Calculated properties

When Sn2ScLa3Sr2O12 (space group #146) is calculated with MACE-MPA-0 (machine-learned potential), the enthalpy of formation is -2.97 eV/atom. We ran r²SCAN on Ga2LiSc2 (space group #127) and found that its volume per atom is 19.2 A^3/atom. When Au on the Nb site (Au_Nb) in C15 Cr2Nb (space group #227) (1 in 8) is calculated with HSE (remark: doubtful: it includes the strain energy of another functional's geometry), the ΔE_sub is 0.61 eV. We ran MACE-MPA-0 (machine-learned potential) on TlLi2ICl2 (space group #121) and found that its volume per atom is 28.0 A^3/atom. We ran HSE on neutral As on the In site (As_In) (site 1 of 4) in In6NP4As (space group #146) (24-atom cell) and found that its calculated largest gap near EF is 0.425 eV and its calculated HOMO-LUMO gap is 0.000 eV. We ran HSEsol on Sn2Ni3Sb(110) surface (space group #63) (5.9 Å film) and found that its work function Φ is 4.50 eV. We ran PET-OMat-S (machine-learned potential) on GaNi7As2 (space group #139) and found that its shear modulus (VRH average) is 52.42 GPa, its VRH Young's modulus is 141.9 GPa, its elastic tensor component C11 is 206.2 GPa, its elastic tensor component C12 is 122.8 GPa, its elastic tensor component C13 is 149.8 GPa and its elastic tensor component C33 is 194.9 GPa. We ran PBEsol+SOC on PtMnGe (space group #187) and found that its net magnetic moment μ is 1.17 μB/atom. Experimentally, PtMnGe (P-62c) has a saturation moment per atom of 1.1 μB (powder, 1.8 K, SQUID magnetometry). When an atomically thin sheet of HfS2 (space group #166) (4 layers) is calculated with rVV10, the EA is 5.37 eV. We ran GGA-PBEsol on an atomically thin sheet of AuAgCl4 and found that its calculated largest gap near EF is 0.874 eV and its calculated HOMO-LUMO gap is 0.874 eV. We ran MACE-MPA-0 (machine-learned potential) on ZnCdSe4 (space group P21/c) and found that its shear modulus (VRH average) is 19.38 GPa, its VRH Young's modulus is 51.80 GPa, its maximum zone-centre phonon frequency ω_max of the modelled cell is 249.3 cm⁻¹, its alloy formation enthalpy from the Pa-3 parent compounds CdSe2 and ZnSe2 is 5.563 meV atom⁻¹, its ν (Hill average) is 0.337 and its longitudinal sound velocity vl (polycrystalline) is 3.701 km/s. When TaTi2Ge6(001) surface (space group #21) (13.5 Å film) is calculated with rev-vdW-DF2 (remark: doubtful: it includes the strain energy of another functional's geometry), the γ_surf is 1.70 J m-2. When a neutral Te vacancy (next to 3 Cd and 1 Hg) in CdHgSTe (space group R3m) (32-atom cell, from the pure elements) is calculated with GGA-PBEsol, the ΔEf is 1.41 eV. We ran GGA-PBEsol on Hg on the Au site (Hg_Au) (next to 2 Au, 2 In and 6 Ni) in InAu2Ni2 (space group #15) (1 in 12) and found that its density of electronic states g(E) within roughly 0.4 eV on either side of the Fermi level is 0.652 states/eV per atom. When Ti on the Ba site (Ti_Ba) in CuBa2O3 (space group #71) (1 in 10) is calculated with r²SCAN (remark: doubtful: two programs disagree under PBEsol), the ΔE_sub is -0.99 eV. We ran GGA-PBEsol on Ir4Ti4Zr5(110) surface (space group #87) (7.5 Å film) and found that its γ_surf is 2.24 J m-2. When NiFeZrSi2 (space group #119) is calculated with r²SCAN, the density of electronic states g(E) within roughly 0.2 eV on either side of the Fermi level is 0.497 states/eV per atom, the shear modulus (VRH average) is 116.4 GPa, the VRH Young's modulus is 290.6 GPa, the elastic tensor component C11 is 323.7 GPa, the elastic tensor component C12 is 128.4 GPa and the elastic tensor component C13 is 123.1 GPa. When Li on the Na site (Li_Na) (next to 4 F and 2 H) in Na4HF3 (space group #221) (1 in 16) is calculated with r²SCAN, the unit cell dimension a is 4.600 Å, the average distance from the dopant site to its 6 nearest neighbors is 2.200 Å and the lattice volume change on a per-atom basis is -1.958 %. We ran r²SCAN on a neutral Si vacancy (V_Si) (site 2 of 2) in Pd4Pt2GeSi2 (space group #1) (27-atom cell) and found that its density of electronic states g(E) within roughly 0.4 eV on either side of the Fermi level is 0.330 states/eV per atom. We ran r²SCAN on Ba2HfO4 (space group I4/mmm) and found that its unit cell dimension a is 4.153 Å and its unit-cell parameter c is 13.47 Å. We ran r²SCAN on CdLiCsO2 (space group #12) and found that its unit cell dimension a is 11.53 Å, its b is 3.681 Å and its unit-cell parameter c is 8.384 Å. When Fr2AsOF5(100) surface (space group #107) (12.7 Å film) is calculated with GGA-PBEsol (remark: doubtful: the cell isn't fully relaxed), the EA is 2.75 eV. When neutral vanadium on the In site (site 1 of 2) in VIn2ZnO6 (space group #1) (30-atom cell) is calculated with AK13, the calculated largest gap near EF is 1.120 eV and the calculated HOMO-LUMO gap is 0.430 eV. We ran HSE on ordered Mg0.125Zn0.875O (space group #12) and found that its unit cell dimension a is 10.00 Å, its b is 3.018 Å and its unit-cell parameter c is 10.45 Å. When a (10-10) film of CoNiGe (about 11 Å thick (on the ordered crystal's own axes)) is calculated with r²SCAN (remark: doubtful), the work function Φ is 4.65 eV. When Al6Ga4PdAgLi6 (space group #189) is calculated with PET-MAD-S 1.6 (machine-learned potential), the shear modulus (VRH average) is 42.89 GPa, the VRH Young's modulus is 104.9 GPa, the elastic tensor component C11 is 144.9 GPa, the elastic tensor component C12 is 33.55 GPa, the elastic tensor component C13 is 34.94 GPa and the elastic tensor component C33 is 85.81 GPa. When Al2GaScO6 (space group #164) is calculated with r²SCAN, the calculated largest gap near EF is 4.140 eV and the calculated HOMO-LUMO gap is 4.140 eV. We ran r²SCAN on Ru substituting for Co (site 3 of 4) in Rh3Co4 (space group R3m) (6.25% Ru) and found that its density of electronic states g(E) within roughly 0.4 eV on either side of the Fermi level is 1.034 states/eV per atom, its spin polarisation in the vicinity of the Fermi level is -36.91 %, its total spin magnetic moment of the cell is 38.59 μ_B and its maximum site-projected spin moment is 2.179 μ_B. We ran r²SCAN on a neutral In vacancy (V_In) (site 3 of 6) in a sheet of ordered In0.75Ga0.25Te0.125Se0.875 (32-atom cell) and found that its work function Φ is 5.66 eV. When η-Sn4Au (space group #68) is calculated with DFT-LDA (remark: doubtful: it includes the strain energy of another functional's geometry), the enthalpy of formation is -0.11 eV/atom. In experiments on Sn4Au (Aea2), the formation enthalpy is -39.5 kJ/mol (by solution calorimetry). When Nb substituting for Zn (site 2 of 2) in Zn3V2O8 (space group Cmce) (1 in 6) is calculated with LDA+U, the calculated largest gap near EF is 1.720 eV and the calculated HOMO-LUMO gap is 0.000 eV. In experiments on undoped Zn3V2O8 (Cmce), the band gap is 2.96 eV (powder, UV-vis absorption edge with integrating sphere). We ran DFT-LDA on a neutral S vacancy (next to 2 Cd and 3 Pb) in Pb3CdS4 (space group Imm2) (24-atom cell, from the pure elements) and found that its ΔEf is 2.35 eV.